Calculated properties

r2SCAN+rVV10 gives cubic KSnCl3 (P213) an enthalpy of formation of -1.6 eV atom⁻¹. Experiment gives Gd4Sb3 (I-43d) a formation enthalpy of -811.8 kJ/mol (powder, 300 K, calorimetry). r²SCAN gives anti-Th3P4-type Gd4Sb3 an enthalpy of formation of -1.2 eV atom⁻¹. r²SCAN predicts that cubic CoNiBe2 (Fm-3m) has an enthalpy of formation of -0.4 eV atom⁻¹. r²SCAN predicts that monoclinic LiCuO2 (C2/m) has an enthalpy of formation of -1.3 eV atom⁻¹.